Ta4WRu3 (I4/mmm) / DFT-r2SCAN / basal-plane resistivity due to electron-phonon scattering at 300 K 52.23 micro-ohm cm / phonon resistivity ρph parallel to c at T = 300 K 100.6 micro-ohm cm / electron-phonon mass enhancement parameter λ 0.998 / electron mean free path at 300 K 2.796 nm
MgGeSbAsO8 (Cm, #8) / vdW-DF2 / average volume per atom 12.9 Å3/atom
SrAgBi (I41md, #109) / HISS / calculated energy gap 0.00 eV
Y2SeO5 (Aem2, #39) / rVV10 / formation energy -2.73 eV/atom
Sc2In2AlN5 (R3m) / PET-OMAD-S+D3(BJ) (machine-learned potential) / C44 101.5 GPa / polycrystalline Poisson's ratio ν (Hill average) 0.266 / isotropic aggregate VP 7.629 km s⁻¹ / polycrystalline transverse sound velocity 4.306 km s⁻¹ / Debye temperature (elastic) 643.4 K
Rb2BaThS4 (P2/m) / TASK (remark: doubtful) / hole effective mass mh* harmonically averaged over directions 1.197 m0
Pd3RhCo6 (Amm2, #38) / BEEF-vdW / density of states within about 0.4 eV of the Fermi energy 1.145 states/eV per atom / electron spin polarization in an energy window around EF -57.19 % / largest atomic spin magnetic moment 1.845 μB
NaScO2 (P63/mmc) / SCAN / calculated minimum direct energy gap 5.001 eV
InPSSe3 (P1, #1) / DFT-r2SCAN / electron effective mass 0.89 m0
CIn4Cl6O (R3m, #160) / r2SCAN+D3(BJ) (remark: doubtful) / hole effective mass mh* harmonically averaged over directions 1.053 m0
In2Ga2P3Sb (Cmm2, #35) / DFT-HSE06 / hole effective mass mh* harmonically averaged over directions 0.153 m0
RhPd (P-3m1, #164) / LDA (VWN)+SOC / density of states within about 0.2 eV of the Fermi energy 1.890 states/eV per atom / ⟨vF⟩ 2.597 10⁵ m/s
LuTlSe2 (R-3m, #166) / DFT (LDA) / calculated energy gap 0.63 eV
Sc2NiAs (Amm2, #38), -3% (001) biaxial strain, out-of-plane dimension fixed / DFT-HSE06 / density of states within about 0.2 eV of the Fermi energy 0.358 states/eV per atom / ⟨vF⟩ 4.284 10⁵ m/s / strain energy 27.92 meV/atom / mean in-plane normal stress in the tension-positive convention -9.104 GPa
Ga4BP5 (R3m, #160) / DFT-PBEsol / average volume per atom 18.4 Å3/atom
ThCr2Si2-type BaRh2As2 (I4/mmm, #139) / DFT-r2SCAN / bulk resistivity at room temperature 38.9 micro-ohm cm
InGa3P2As2 (R3m) / DD-r2SCANH / calculated minimum direct energy gap 1.065 eV
VNiSi (Imma), on the lattice of NbNiSi / SCAN / density of states within about 0.2 eV of the Fermi energy 0.837 states/eV per atom
BN (Fmm2), +2.25% shear strain between [001] and [100] / GFN1-xTB (tight binding) / frequency of the lowest Γ-point optical mode (negative values denote imaginary frequencies) 635.6 cm-1
CdPdAu6 (I4/mmm) / PET-OMat-S (machine-learned potential) / average volume per atom 17.8 Å3/atom
KTaO3 (Pm-3m), -1.5% biaxial strain in the (110) plane / DFT-PBEsol / average volume per atom 12.5 Å3/atom; vs measured: unstrained KTaO3 (Pm-3m): volume = 12.69 Å³/atom (298 K, diffraction)
MgCu2In (P4/mmm) / DFT-HSE06 / Debye temperature (elastic) 291.1 K
CaMg2Au2 (I4/mmm) / MS0 / formation energy -0.70 eV/atom
antiperovskite Sc3InN (Pm-3m, #221), -2.4% [110] uniaxial strain / DFT-HSE06 / density of states within about 0.2 eV of the Fermi energy 0.394 states/eV per atom / strain energy 7.327 meV/atom / σ (uniaxial, tension positive) -5.684 GPa